We ran AK13 on ordered Ga<sub>0.75</sub>Al<sub>0.25</sub>P<sub>0.75</sub>Sb<sub>0.25</sub> in Amm2 (remark: doubtful) and found that its mean electronic dielectric constant ε<sub>∞</sub> is 8.731 and its mean long-wavelength refractive index is 2.955. We ran r2SCAN meta-GGA on K2AgSbO4 in I-4 (+1% biaxial strain in the (001) plane) (remark: doubtful) and found that its mean electronic dielectric constant ε<sub>∞</sub> is 3.301 and its mean long-wavelength refractive index is 1.817. We ran DFT (PBEsol) on KRb3AuICl2 in Pm and found that its mean electronic dielectric constant ε<sub>∞</sub> is 2.897 and its mean long-wavelength refractive index is 1.702. When ordered CdPbSe<sub>0.5</sub>Te<sub>1.5</sub> in P3m1 is calculated with DFT (PBEsol), the mean electronic dielectric constant ε<sub>∞</sub> is 9.025 and the mean long-wavelength refractive index is 3.004. When RbIBrCl in R3m is calculated with DFT (PBEsol), the mean electronic dielectric constant ε<sub>∞</sub> is 3.690, the mean long-wavelength refractive index is 1.921 and the birefringence (n<sub>e</sub> − n<sub>o</sub>) is 0.561. When ordered LaAl<sub>0.5</sub>Ga<sub>0.5</sub>O<sub>3</sub> in R-3 is calculated with DFT (PBEsol), the mean electronic dielectric constant ε<sub>∞</sub> is 4.890, the mean long-wavelength refractive index is 2.211 and the birefringence (n<sub>e</sub> − n<sub>o</sub>) is -0.040. We ran DFT (PBEsol) on TeS in P1 (-3% biaxial strain in the (001) plane, other dimensions held) (remark: doubtful) and found that its mean electronic dielectric constant ε<sub>∞</sub> is 28.70 and its mean long-wavelength refractive index is 5.357. When BaTaNbO<sub>6</sub> in Cm is calculated with DFT (PBEsol), the mean electronic dielectric constant ε<sub>∞</sub> is 4.089 and the mean long-wavelength refractive index is 2.022. In the lab, Si3N4 (β, P63/m) shows a refractive index of 2.05 (at 589 nm, least principal value, depends strongly on additives or impurities). In the lab, unstrained Si3N4 (P63/m) shows an electronic permittivity of 4. When β-silicon nitride (under +2.25% shear between [0001] and [1-100]) is calculated with r2SCAN+D3(BJ), the mean electronic dielectric constant ε<sub>∞</sub> is 4.007 and the mean long-wavelength refractive index is 2.002. When PbCd3SeTe3 in Pmm2 is calculated with EV93, the mean electronic dielectric constant ε<sub>∞</sub> is 7.212 and the mean long-wavelength refractive index is 2.686. We ran DFT (PBEsol) on CdZn5S3Se3 in P3m1 (remark: doubtful) and found that its mean electronic dielectric constant ε<sub>∞</sub> is 6.843, its lattice thermal conductivity (κ<sub>xx</sub> + κ<sub>yy</sub> + κ<sub>zz</sub>)/3 at 300 K is 10.05 W/(m K), its lattice thermal conductivity perpendicular to the c axis at 300 K is 11.36 W/(m K), its lattice thermal conductivity κ<sub>L</sub> along c at 300 K is 7.426 W/(m K), its orientation-averaged phonon thermal conductivity at 300 K for isotopically pure material is 10.42 W/(m K) and its mean long-wavelength refractive index is 2.616. We ran HLE16 on CsKAgSb in P21/m and found that its mean electronic dielectric constant ε<sub>∞</sub> is 5.327 and its mean long-wavelength refractive index is 2.308. When RbCdBiI<sub>6</sub> in P312 (at p = 1.5 GPa) is calculated with DFT (PBEsol), the mean electronic dielectric constant ε<sub>∞</sub> is 5.099, the mean long-wavelength refractive index is 2.258 and the birefringence (n<sub>e</sub> − n<sub>o</sub>) is -0.168. When Ca<sub>6</sub>HfS<sub>8</sub> in Fm-3m is calculated with r2SCAN+D3(BJ), the mean electronic dielectric constant ε<sub>∞</sub> is 4.708, the mean long-wavelength refractive index is 2.170 and the birefringence (n<sub>e</sub> − n<sub>o</sub>) is 0.000. We ran DFT (PBEsol) on Lu<sub>2</sub>ScInGaN<sub>5</sub> in Imm2 (remark: doubtful) and found that its mean electronic dielectric constant ε<sub>∞</sub> is 9.675 and its mean long-wavelength refractive index is 3.111. When RbAgTl<sub>2</sub>BrCl<sub>3</sub> in Pm (in the unit cell of RbKTl<sub>2</sub>BrCl<sub>3</sub>) is calculated with EV93, the mean electronic dielectric constant ε<sub>∞</sub> is 3.185 and the mean long-wavelength refractive index is 1.785. When Rb<sub>3</sub>BAs<sub>2</sub> in C2/c is calculated with HLE16, the mean electronic dielectric constant ε<sub>∞</sub> is 3.571 and the mean long-wavelength refractive index is 1.890. When RbLi2BiBr3Cl3 in P1 is calculated with r2SCAN+D4, the mean electronic dielectric constant ε<sub>∞</sub> is 2.927 and the mean long-wavelength refractive index is 1.711. When HfSnO4 in I-4m2 is calculated with r2SCAN+D3(BJ), the mean electronic dielectric constant ε<sub>∞</sub> is 3.806, the mean long-wavelength refractive index is 1.951 and the birefringence (n<sub>e</sub> − n<sub>o</sub>) is 0.013. When Na<sub>4</sub>BeAs<sub>2</sub> in R-3m is calculated with r2SCAN meta-GGA (remark: doubtful), the mean electronic dielectric constant ε<sub>∞</sub> is 5.013 and the mean long-wavelength refractive index is 2.239. When ordered AlP<sub>0.5</sub>Sb<sub>0.5</sub> in Cm is calculated with DFT (PBEsol) (remark: doubtful), the mean electronic dielectric constant ε<sub>∞</sub> is 10.42 and the mean long-wavelength refractive index is 3.228. When Cs<sub>2</sub>Na<sub>3</sub>LiF<sub>6</sub> in C2 is calculated with DFT (PBEsol), the mean electronic dielectric constant ε<sub>∞</sub> is 2.218 and the mean long-wavelength refractive index is 1.489. We ran DFT (PBEsol) on Na<sub>2</sub>PbSnCl<sub>6</sub> in R3 and found that its mean electronic dielectric constant ε<sub>∞</sub> is 3.775, its mean long-wavelength refractive index is 1.943 and its birefringence (n<sub>e</sub> − n<sub>o</sub>) is -0.001. We ran r2SCAN meta-GGA on Cs4Sr4P2BiAs in I4mm and found that its mean electronic dielectric constant ε<sub>∞</sub> is 5.531 and its mean long-wavelength refractive index is 2.352. When CsHgBrCl<sub>2</sub> in P2<sub>1</sub>/m is calculated with DFT (PBEsol), the mean electronic dielectric constant ε<sub>∞</sub> is 2.866 and the mean long-wavelength refractive index is 1.693. We ran DFT (PBEsol) on Ag<sub>2</sub>ZnSiS<sub>2</sub>TeSe in P1 (remark: doubtful) and found that its mean electronic dielectric constant ε<sub>∞</sub> is 8.665 and its mean long-wavelength refractive index is 2.944. When Ag<sub>3</sub>In<sub>2</sub>GaS<sub>6</sub> in C2/m is calculated with DFT (PBEsol) (remark: doubtful: it relaxed to a cell whose proportions differ from the given one's by over 8%), the mean electronic dielectric constant ε<sub>∞</sub> is 7.755 and the mean long-wavelength refractive index is 2.785. When Ba4BiTe2Br in I4/mmm is calculated with r2SCAN+D4 (remark: doubtful), the mean electronic dielectric constant ε<sub>∞</sub> is 6.297 and the mean long-wavelength refractive index is 2.509. When orthorhombic perovskite strontium zirconium oxide in Pnma is calculated with DFT (PBEsol), the mean electronic dielectric constant ε<sub>∞</sub> is 4.667 and the mean long-wavelength refractive index is 2.160. When ordered Cs<sub>0.5</sub>Na<sub>0.5</sub>MgSb<sub>0.25</sub>As<sub>0.75</sub> in I4mm (-3.6% equibiaxial strain in (001)) is calculated with DFT (PBEsol) (remark: doubtful), the mean electronic dielectric constant ε<sub>∞</sub> is 7.568 and the mean long-wavelength refractive index is 2.751. We ran r2SCAN meta-GGA on Ac<sub>2</sub>AsH<sub>2</sub>Br in P-3m1 and found that its mean electronic dielectric constant ε<sub>∞</sub> is 6.763 and its mean long-wavelength refractive index is 2.601. We ran EV93 on BaAsPN<sub>4</sub> in Cc and found that its mean electronic dielectric constant ε<sub>∞</sub> is 4.800 and its mean long-wavelength refractive index is 2.191.